DyNi4B (#191) was studied in DFT (r2SCAN), where its average Bader volume per Dy atom equals 14.9 Å3, its average Bader volume per Ni atom equals 12.5 Å3 and its average Bader volume per B atom equals 7.7 Å3.
Within DFT (r2SCAN), Nb2Fe3Rh (P63/mmc) is found to have a mean Bader charge on niobium atoms of 0.93 e, a mean Bader charge on iron atoms of -0.18 e and a mean Bader charge on rhodium atoms of -1.31 e.
Within DFT (r2SCAN), Sc5Rh2Pt (#140) is found to have a width of the hyperbolic frequency range of 0.00 eV and a mean interband ε″ (800–2500 nm) of 41.
Bi2OS2 (C2/m) was studied in hybrid DFT (HSE06), where its calculated lowest direct bandgap equals 2.15 eV, its bandgap calculated with spin–orbit coupling (SOC) equals 1.59 eV and its calculated lowest direct energy gap with spin–orbit effects equals 1.59 eV. When Bi2OS2 (P4/nmm) is measured, the optical gap is 0.99 eV (from a Tauc plot that assumes a direct transition, at an unstated temperature, by diffuse reflectance, on a powder).
Within r2SCAN+U, VHP2O7 (P21) is found to have a magnetic polarization J of 0.18 T.
Within DFT (r2SCAN), Rb3ScSi2O7 (P63/mmc) is found to have a VB1–VB2 splitting of 0.00 eV.
Co4NiIn5 (#123) was studied in DFT (r2SCAN), where its Fermi-level DOS projected onto Ni 3d orbitals (per eV per Ni atom) equals 0.44, its Fermi-level DOS projected onto Co 3d orbitals (per eV per Co atom) equals 0.82, its Fermi-level DOS projected onto In 5s orbitals (per eV per In atom) equals 0.022 and its Fermi-level DOS projected onto In 5p orbitals (per eV per In atom) equals 0.15.
Y3Bi2Se (#164) was studied in r2SCAN+rVV10, where its maximum ρλ over the transport axes equals 55.0 ×10⁻¹⁶ Ω m².
Within DFT (r2SCAN), Y2NiAl4Ge2 (#139) is found to have an interband ε2 at 3 eV of 17 and an interband ε2 at 5 eV of 11.
Hf2Zn3Ga3 (#47) was studied in DFT (r2SCAN), where its interband ε2 at 3 eV equals 22 and its interband ε2 at 5 eV equals 12.
W2Ru5Ir (Amm2) was studied in DFT (r2SCAN), where its density of states at the Fermi level equals 0.72 per eV per atom.
Within DFT (r2SCAN), La2Pt4In5 (#69) is found to have a 5s-projected electron count per In site in the occupied bands of 1.0, an In 5s-band center vs. EF (occupied states) of -6.32 eV, a 5p-projected electron count per In site in the occupied bands of 2.2 and an In 5p-band center vs. EF (occupied states) of -3.34 eV.
Yb2Zn(SO4)2(TeO3)2 (#2) was studied in DFT (r2SCAN), where its energy above the hull (EAH) equals 0.0 meV per atom, its cohesive energy per atom equals 4.61 eV atom⁻¹, its mass density equals 5.30 g cm⁻³ and its formation energy with SOC equals -1.963 eV atom⁻¹.
Within r2SCAN+rVV10, the 119Sn Mössbauer spectrum of BiIn2SnTe4 (P2/m) is found to have a Sn isomer shift relative to CaSnO3 or SnO2 of 3.38 mm/s and a quadrupole splitting (QS) at the Sn site of -0.02 mm/s.
Ca2CuAg (#123) was studied in DFT (r2SCAN), where its average Bader volume per Ca atom equals 15.0 Å3, its average Bader volume per Cu atom equals 30.4 Å3 and its average Bader volume per Ag atom equals 33.8 Å3.
Within DFT (r2SCAN), FeCo2PtN (#123) (remark: metallic, and in good metals electrons carry most of the heat) is found to have a B/G of 2.09, a longitudinal speed of sound of 5.74 km/s, a shear-wave speed cs of 3.10 km/s, a mean sound speed of 3.46 km/s, a θD of 463 K and a minimum lattice thermal conductivity of 1.3 W/m·K.
ScNi6Ga6 (#71) was studied in DFT (r2SCAN), where its volume equals 13 Å³ per atom.
Within r2SCAN+U, Ra2La2Fe4O11 (#65) is found to have a shortest Fe–O distance of 1.91 Å, a shortest La–O distance of 2.60 Å and a shortest Ra–O distance of 2.83 Å.
Within DFT (r2SCAN), Ag5Au6In (#71) is found to have a CIELAB lightness L* of 90, a CIE 1976 a* coordinate of 2, a CIELAB b* of 17 and a C* (CIELAB color) of 18.
Sc3Fe4P4 (Immm) was studied in DFT (r2SCAN), where its largest on-site spin moment (sphere-integrated) equals 2.21 μB, its average spin splitting within 1 eV below the valence band maximum equals 0.075 eV, its average spin splitting within 1 eV above the conduction band minimum equals 0.078 eV, its maximum current spin polarization equals 22 % and its energy difference E_non-AM − EAM between the most stable non-altermagnetic and altermagnetic orders equals 4.1 meV per magnetic atom.
C30H44S4 (#2) was studied in r2SCAN+rVV10, where its 2p-projected electron count per C site in the occupied bands equals 3.2, its carbon 2p band centre (filled states only, valence band top at zero) equals -5.22 eV, its 1s-projected electron count per H site in the occupied bands equals 0.7, its hydrogen 1s band centre (filled states only, valence band top at zero) equals -5.06 eV, its 3p-projected electron count per S site in the occupied bands equals 3.9 and its sulfur 3p band centre (filled states only, valence band top at zero) equals -4.15 eV.
Within r2SCAN+U, Mn3Cr4CmO12 (#204) is found to have a frequency of the uppermost O NQR line of 1.06 MHz.
Ra3HgTa2O9 (#164) was studied in r2SCAN with spin–orbit coupling, where its r2SCAN band gap with spin-orbit coupling equals 3.46 eV.
CaNi5In (#166) was studied in DFT (r2SCAN), where its magnetic moment per atom equals 0.0 μB/atom.
Within r2SCAN+rVV10, Ca3SnI8 (#166) is found to have an energy above the hull (EAH) of 2 meV per atom, a cohesive energy per atom of 3.33 eV atom⁻¹, a mass density of 4.27 g cm⁻³ and a formation energy with SOC of -1.497 eV atom⁻¹.
VS2 (R-3m) was studied in hybrid DFT (HSE06), where its calculated energy gap equals 0.0 eV.
Cr(SO4)F (#2) was studied in r2SCAN+U, where its energy separation to the next valence band of the same spin equals 0.05 eV.
Within r2SCAN shifted to the HSE06 gap, RbKRe2O8 (#12) is found to have a principal refractive index at 589 nm (axis inclined 33° to c) of 1.80, an index of refraction along b at a wavelength of 589 nm of 1.81 and a n (λ = 589 nm, E at 11° to a) of 1.83.
SrCaRuO4 (I4mm) was studied in DFT (r2SCAN), where its magnetic polarization J equals 0.25 T and its spin polarization at the Fermi level equals -100 %.
Within DFT (r2SCAN), TaFeSi (#62) is found to have a bandgap calculated with spin–orbit coupling (SOC) of 0.00 eV.
CaCoP (#12) was studied in DFT (r2SCAN), where its maximum ρλ over the transport axes equals 64.0 ×10⁻¹⁶ Ω m².
Within DFT (r2SCAN), Al3BC (#194) is found to have a 3p-projected electron count per Al site in the occupied bands of 1.6, a 2p-projected electron count per B site in the occupied bands of 3.2, a boron 2p band centre (filled states only, valence band top at zero) of -3.26 eV, a 2p-projected electron count per C site in the occupied bands of 3.9 and a carbon 2p band centre (filled states only, valence band top at zero) of -4.22 eV.